Computed values

alpha-cristobalite GeO2 [P41212] | r2SCAN meta-GGA | calculated band gap Eg: 4.1 eV [measured: GeO2 (rutile, P42/mnm): optical gap 5.35 eV (direct-allowed transition)]
Sc2In2AlN5 [Imm2], (010) surface, 6.9 Å film | AM05 | calculated band gap Eg: 0.9 eV
beta-Si3N4 [P63/m], (0001) surface, 5.9 Å film | HSE06@PBE | calculated band gap Eg: 3.6 eV [measured: bulk Si3N4 (amorphous): band gap 5.0 eV (approximate value)]
monoclinic CdZn2SSe2 [Cm] | DFT (PBE) | calculated band gap Eg: 1.0 eV
orthorhombic ordered Sn0.5Ge0.5O2 [Cmmm] | PBE+D3 | calculated band gap Eg: 0.4 eV
cubic V4GaS8, (001) face, 4.8 Å slab | DFT (PBEsol) (remark: doubtful: the gap is so narrow that the bands may be crossed or inverted) | calculated band gap Eg: 0.0 eV [measured: bulk V4GaS8 (cubic lacunar spinel, F-43m): band gap 0.26 eV (single crystal, 300 K, infrared reflectivity)]
monoclinic SnPb3TeSe3 [Pm] | DFT-LDA (remark: doubtful: the gap is so narrow that the bands may be crossed or inverted) | calculated band gap Eg: 0.1 eV
tetragonal BaCaHfTiO6 [I-4] | HSE06 hybrid DFT | calculated band gap Eg: 4.4 eV